Simulation summary

rock-salt RbCl (Fm-3m), on the r2SCAN+rVV10 structure
functional: an optimally tuned hybrid with spin-orbit coupling
calculated band gap: 8.9 eV
expt.: band gap 8.2 eV (rocksalt, 80 K, direct, Γ15(3/2)-Γ1 interband threshold, optical absorption)

Cu
functional: r²SCAN+rVV10
elastic constant C33: 212 GPa
elastic constant C44: 96.7 GPa
elastic constant C66: 96.7 GPa
expt.: C44 75 GPa (single crystal, 300 K), C66 75.2 GPa (single crystal)

orthorhombic WBi2O6 (Pca21, orthorhombic), r2SCAN-optimized structure
functional: CAM-B3LYP
calculated least direct gap: 6.30 eV

Bi2Mo2O9 (P21/c)
functional: PET-OMAD, harmonic, on a structure that the potential relaxed and DFT didn't
remark: without LO-TO splitting
highest zone-center phonon: 895 cm⁻¹

perovskite CoKF3 (Pm-3m, cubic)
functional: rVV10
remark: in its own antiferromagnetic order
magnetic moment: 0.0 μB per atom

cubic Cd4As2I3 (Pa-3, cubic)
functional: DFT-HSE06
volume: 32 Å³ per atom
expt.: volume 30.46 Å³/atom (diffraction)

triclinic NaCaB5O6(OH)6·5H2O (P-1, triclinic)
functional: B3LYP
bulk modulus: 30 GPa

orthorhombic Sr2Bi2O5 (strontium bismuth oxide) (Pnma, orthorhombic)
functional: revPBE+D3
formation energy: -2.0 eV per atom

åkermanite (MgCa2Si2O7)
functional: BEEF-vdW
elastic constant C33: 146 GPa
elastic constant C44: 20.7 GPa
elastic constant C66: 60.7 GPa
expt.: C33 151 GPa (295 K, piezoelectric resonance), C44 30 GPa (295 K, piezoelectric resonance), C66 54 GPa (295 K, piezoelectric resonance)

hexagonal Li3N (lithium nitride) (P6/mmm, hexagonal)
functional: HSE06+D3
calculated least direct gap: 2.54 eV

LaOs4Sb12 (Im-3)
functional: HSE06, corrected for spin-orbit coupling
formation energy: -0.3 eV per atom

CuF (F-43m)
functional: OFR2
formation energy: -0.7 eV per atom

orthorhombic MoBr3 (molybdenum bromide) (Pmmn, orthorhombic)
functional: DFT-PBE
calculated band gap: 1.4 eV

rhombohedral CdCl2 (cadmium chloride) (R-3m, rhombohedral)
functional: revTPSS
remark: it relaxed far from the starting structure; without LO-TO splitting
highest zone-center phonon: 214 cm⁻¹

half-Heusler SnNiTi
functional: B3LYP
Debye temperature: 395 K
expt.: Debye temperature 417 K (calorimetric, low-temperature specific heat)

LaVI5O16 (P21/c)
functional: r²SCAN+rVV10
formation energy: -1.1 eV per atom